DFT results

ScMo₂B₆ in #12 by PBEsol => ΔE_f -0.62 eV per atom
NiMn2F6 in R3 by PBE+U => maximum magnetic moment on an individual atom 4.27 μB, saturation magnetization 0.18 T, E(lowest non-FM order) − E(FM) -12 meV per magnetic atom
KCu4As2 in R-3m by PBEsol => volumetric mass density 6.02 g/cm^3, total DOS at the Fermi energy 0.29 per eV per atom
Li2NiC in P6/mmm by r²SCAN+rVV10 => maximum Drude plasma frequency 8.77 eV, ratio of the highest to the intermediate plasma energy ħω_p 3.6
half-Heusler MgPtSb by PBEsol with the coupling to phonons => Sommerfeld coefficient 4.15 mJ/(mol K²)
Rb₃Ta₂AsS₁₁ in #9 by DD-r²SCANH with spin-orbit coupling => calculated band gap E_g 3.34 eV [measured: optical gap 2.21 eV (powder, electronic absorption spectroscopy)]
Ca₄NCl₅ in #12 by HSE06 => calculated smallest valence-to-conduction band separation at the same k-point 3.90 eV
KMo₂ReTe₃ in #11 by r²SCAN+rVV10 => volumetric mass density 7.31 g/cm^3, signed distance to the hull of all other phases (positive above) 67 meV per atom, E_coh 4.51 eV per atom, total DOS at the Fermi energy 0.33 per eV per atom
LaSnI₅ in #63 by r²SCAN+rVV10, averaged at 300 K => direction-averaged hole mass 0.53 m_e
HfSeCl₂ in #71 by HSE06 => calculated smallest valence-to-conduction band separation at the same k-point 0.74 eV
Tl₃BiF₆ in #146 by r²SCAN => clamped-ion permittivity ε_∞ computed with the r2SCAN functional 3.45
HoAgSb2 in P4/nmm by r²SCAN+rVV10 (remark: 4f moments left out) => magnetization M 0.00 μ_B/atom [measured: saturation moment per atom 2.175 μB (in a saturating field, in the basal plane, 2 K, magnetisation)]
BaCdO₂ in #62 by r²SCAN (remark: without LO-TO splitting) => highest Γ-point phonon frequency 484 1/cm
Bi₂HgO₄ in #12 by HSE06 => calculated band gap E_g 3.04 eV
MgMnSeS in #33 by r²SCAN, averaged at 300 K => direction-averaged hole mass 1.71 m_e
Ba2LuSbS2 in I4/mmm by r²SCAN+rVV10 => volume 30.6 A^3/atom
KTh₂Se₄S₂ in #71 by r²SCAN+rVV10, for the best-conducting or the mean polarisation => photon energy at which the imaginary part of the interband dielectric function reaches 1 (highest-conductivity polarization or polarization average) 1.76 eV, first plasmon energy E_p (best-conducting or mean polarisation) 15.45 eV
YAuAl₃ in #107 by r²SCAN => ρ(300 K) 17.8 uOhm cm
KSnP in #186 by DD-r²SCANH with spin-orbit coupling => calculated band gap E_g 1.69 eV
CaTa₂O₆ (calcium metatantalate) in #162 by HSE06 => ε_∞ 3.70, minimum optical phonon frequency at q = 0 23 1/cm, wavenumber of the highest vibrational mode at the Brillouin zone center with TO–LO splitting 778 1/cm, birefringence in the static limit 1.91, lowest IR-active phonon frequency 174 1/cm
PbPtO₂ in #74 by HSE06 => magnetization M 0.00 μ_B/atom
YB₂C₂ in #55, temperature: 1600 by PET-MAD, by classical dynamics at 300 K => α_L(300 K) from MD with a universal MLIP 5.3 ppm/K
KLiZnO₂ in #12 by r²SCAN => ΔE_f -1.71 eV per atom
Cs₂SnSb₂ in #72 by r²SCAN => volumetric mass density 4.34 g/cm^3, signed distance to the hull of all other phases (positive above) -16 meV per atom, E_coh 2.47 eV per atom